Calculated properties

Task: estimate the PBE+D3(BJ) result for monoclinic Mg10GeBi (space group #5).
Answer: volume 21.7 Å³/atom

Q: What does SCAN give for Sr2Mn2O5 (space group Pbam) (remark: not the ground state)?
A: The largest spin moment on one atom is 3.588 μB.
As measured, it has an ordered moment of 3.44 μB (for Mn, 20 K, neutron powder diffraction).

Q: What does r2SCAN meta-GGA give for MgGePb2N4 (space group Fmm2) (remark: doubtful: it includes the strain energy of another functional's geometry)?
A: The energy relative to the I-4 order is 58.81 meV/atom.

Q: What does r²SCAN+D3(BJ) give for orthorhombic BaCaZr2O6 (space group #44)?
A: The energy of formation is -3.60 eV/atom.

Q: What does PBE0 give for α-AlF3 (space group R-3c)?
A: The theoretical smallest direct gap is 10.71 eV.
Experimentally, AlF3 (R-3c) has a band gap of 11.0 eV (approximate value).

Task: estimate the rev-vdW-DF2 result for hexagonal Al2SeS (space group #187).
Answer: elastic constant C13 10.28 GPa, elastic constant C33 37.09 GPa and elastic constant C44 9.68 GPa

Task: estimate the EAM (force field) result for Ti2TaCu3 (space group P3m1) (remark: without LO-TO splitting).
Answer: top optical phonon 269 cm-1

Task: estimate the PBE+U result for orthorhombic Cu2CoSnS4 (copper cobalt tin sulfide) (space group #42) (under uniaxial strain of +3% in the [001] direction).
Answer: largest spin moment on one atom 2.410 μB

Q: What does DFT (PBEsol) give for cubic NbWMo2 (space group #225)?
A: The density of states within about 0.2 eV of the Fermi level is 0.488 states/eV per atom and the mean Fermi velocity is 6.965 10⁵ m/s.

Task: estimate the PBE+D3(BJ) result for tetragonal lead(II) oxide.
Answer: theoretical band gap 1.25 eV
Experimentally, PbO (P4/nmm) has a band gap of 1.9 eV (tetragonal, indirect).

Task: estimate the DFT (PBEsol) result for orthorhombic MnFe2Pd3Ni6 (space group #25).
Answer: volume 11.9 Å³/atom

Q: What does HSE06@PBE give for alpha-beryllium sulfate?
A: The theoretical band gap is 9.07 eV.

Task: estimate the DFT (PBEsol) result for wurtzite aluminum nitride (space group #186) (remark: without LO-TO splitting).
Answer: top optical phonon 714 cm-1
In the lab, AlN (F-43m) shows a highest zone-centre phonon of 646 cm⁻¹ (film, infrared spectroscopic ellipsometry).

Q: What does PBE+D3(BJ) give for monoclinic InTe (indium monotelluride) (space group #12) (remark: doubtful: the gap is so narrow that the bands may be crossed or inverted)?
A: The theoretical band gap is 0.10 eV.
When InTe (tetragonal TlSe-type, I4/mcm) is measured, the band gap is 0.4 eV (77 K, scanning tunnelling spectroscopy).

Q: What does GW (G₀W₀@PBEsol) give for rhombohedral Li2TaNbS6 (space group #146) (+2% (0001) biaxial strain)?
A: The theoretical band gap is 1.53 eV.

Task: estimate the DFT-LDA result for cubic Bi2TiAlO6 (space group #225).
Answer: theoretical band gap 0.00 eV

Task: estimate the SevenNet-0 (machine-learned potential) result for Fe13Sn3 (space group Pm-3m).
Answer: bulk modulus 114 GPa

Task: estimate the PET-OMat-S (machine-learned potential) result for tetragonal SiZrTa2O8 (space group #115).
Answer: volume 10.8 Å³/atom

Task: estimate the PET-MAD-S 1.6 (machine-learned potential) result for WTiCGe (space group R3m).
Answer: bulk modulus 146 GPa

Q: What does DFT (PBEsol) give for MoCrGe2S2 (space group P2/m) (remark: not the ground state)?
A: The mean distance from the Ge site to its 3 nearest neighbours is 2.593 Å.

Q: What does GLLB-SC give for Ga3PAs2 (space group Cc) (+2.25% biaxial strain in the (010) plane, other dimensions held)?
A: The hole mass (harmonic mean over directions) is 0.137 m_e.

Task: estimate the r2SCAN meta-GGA result for LaLuAl2O6 (space group R32) (-1.2% biaxial strain in the (0001) plane).
Answer: theoretical band gap 5.39 eV

Q: What does PBEsol0 give for trigonal Ge3P4 (space group #159)?
A: The theoretical band gap is 1.39 eV.

Task: estimate the SevenNet-l3i5 (machine-learned potential) result for monoclinic PbGeO3 (lead metagermanate) (space group #8).
Answer: volume 16.1 Å³/atom
Experimentally, PbGeO3 (R-3) has a volume of 17.08 Å³/atom (293 K, diffraction).

Q: What does DFT (PBEsol) give for LiRuGa2 (space group Fm-3m)?
A: The lattice constant a is 5.996 Å, the density is 7.624 g/cm³ and the mean distance to the nearest neighbour is 2.596 Å.
When it is measured, a = 6.077 Å (diffraction).

Q: What does PBEsol+D3 give for 1T-tin diselenide (applied [1-100]–[0001] shear of +5.4%)?
A: The energy relative to the unstrained cell is 2.129 meV/atom and the shear stress is 0.473 GPa.

Q: What does HSE06 hybrid DFT give for monoclinic Cd3ZnTe2Se2 (space group #6)?
A: The theoretical smallest direct gap is 1.381 eV.

Task: estimate the LAK result for orthorhombic Pb2SnTiO6 (space group #25) (remark: doubtful).
Answer: hole mass (harmonic mean over directions) 0.718 m_e

Task: estimate the PBE+D3 result for orthorhombic SrHgPBr (space group #25) (under uniaxial strain of -2% in the [001] direction).
Answer: theoretical band gap 0.75 eV

Task: estimate the revPBE result for rock-salt VN (space group Fm-3m).
Answer: volume 8.8 Å³/atom
Experimentally, VN (Fm-3m) has a volume of 8.77 Å³/atom (diffraction).

Task: estimate the DFT (PBE) result for RbNbO3 (space group P4mm) (remark: without LO-TO splitting).
Answer: top optical phonon 838 cm-1

Q: What does DFT-LDA give for C54 TiSi2 (space group Fddd) (-1.2% uniaxial strain along [100])?
A: The volume is 13.4 Å³/atom.
Measurements on unstrained TiSi2 (Fddd) find a volume of 14.14 Å³/atom (diffraction).